Computed values

| Crystal | Space group | Case | Functional | Remark | Result | experimental value |
|---|---|---|---|---|---|---|
| BiSbSeTe₂ | R3m, No. 160 | - | r2SCAN+rVV10 | - | calculated widest gap near the Fermi level 0.357 eV; calculated gap between filled and empty levels 0.357 eV | - |
| Hf₂GeSiO₈ | I-4, No. 82 | N atom occupying an O lattice site (next to 1 Ge), dopant: N, 12.5% | HSE06@PBE | doubtful | calculated widest gap near the Fermi level 2.818 eV | - |
| Ge₃Si₄ | Cm, No. 8 | - | HSE06@PBE | - | calculated widest gap near the Fermi level 0.894 eV; calculated gap between filled and empty levels 0.894 eV | - |
| InCrO₂Cl₂ | Pmm2, No. 25 | - | DFT (LDA) | - | calculated widest gap near the Fermi level 0.813 eV; calculated gap between filled and empty levels 0.813 eV | - |
| MgGeN₂ | P3m1, No. 156 | -2.25% biaxial strain in the (0001) plane, indexed on the ordered cell | HSE06@PBE | - | calculated widest gap near the Fermi level 1.738 eV; calculated gap between filled and empty levels 1.738 eV | MgGeN2 (Pna21): band gap 4.28 eV (film, optical transmittance) |
| Y₃C₂I | P-3m1, No. 164 | - | DFT (PBE) | - | calculated widest gap near the Fermi level 0.343 eV; calculated gap between filled and empty levels 0.343 eV | - |
| orthorhombic LaTaO₄ | - | Hf atom occupying a Ta lattice site, 1/4 substitution | DFT (r2SCAN) | - | calculated widest gap near the Fermi level 3.738 eV; calculated gap between filled and empty levels 0.000 eV | - |
| InGa₂N₃ | P3m1, No. 156 | neutral interstitial In, 36-atom simulation cell | DFT (PBEsol) | - | calculated widest gap near the Fermi level 0.528 eV; calculated gap between filled and empty levels 0.000 eV | - |